Computed values

PbSnO2 (lead tin oxide), 2D form | DFT (PBE) | calculated direct gap Eg,dir 2.439 eV
CaZrO3 (calcium zirconium oxide) (#140) | DFT (r2SCAN) | calculated direct gap Eg,dir 4.258 eV
CaMgCd2Cl8 (P2/m), +1.12% shear strain between [010] and [100] | HSE06@PBE | calculated direct gap Eg,dir 5.132 eV
AgNbO3 (silver niobium oxide) (#221) | hybrid DFT (HSE06) | calculated direct gap Eg,dir 2.878 eV; vs experimental value: AgNbO3 (Pbcm): band gap 2.8 eV (polycrystal, UV-vis absorption)
ordered ZrS1.5Se0.5, 2D form, biaxially strained in plane by +0.8% | DFT (r2SCAN) | calculated direct gap Eg,dir 1.382 eV
In2GaAlO6 (indium gallium aluminum oxide) (#146), (0001) in-plane biaxial strain of +3% | r2SCAN+D4 | calculated direct gap Eg,dir 2.618 eV
Li2BiNbO6 (lithium bismuth niobium oxide) (#146), (0001) in-plane biaxial strain of -1% | PBE0@PBE | calculated direct gap Eg,dir 4.011 eV
trigonal K2GeF6, in the unit cell of K2IrF6 | HSE03 | calculated direct gap Eg,dir 8.213 eV
6H-SiC (P63mc), started as P63mc (form 2) | PBE0@PBE | calculated direct gap Eg,dir 4.827 eV; vs experimental value: SiC (cubic, F-43m): smallest direct gap 6.0 eV (300 K)
LaAlTa2O8 (lanthanum aluminum tantalum oxide) (#5) | DFT (r2SCAN) | calculated direct gap Eg,dir 4.014 eV
orthorhombic KNbO3, sheared by +1.5% between the [001] and [010] axes | DFT (r2SCAN) | calculated direct gap Eg,dir 3.460 eV
K2NaInAs2 (potassium sodium indium arsenide) (#72), in the unit cell of K2NaGaAs2 | HSE06@PBE | calculated direct gap Eg,dir 1.435 eV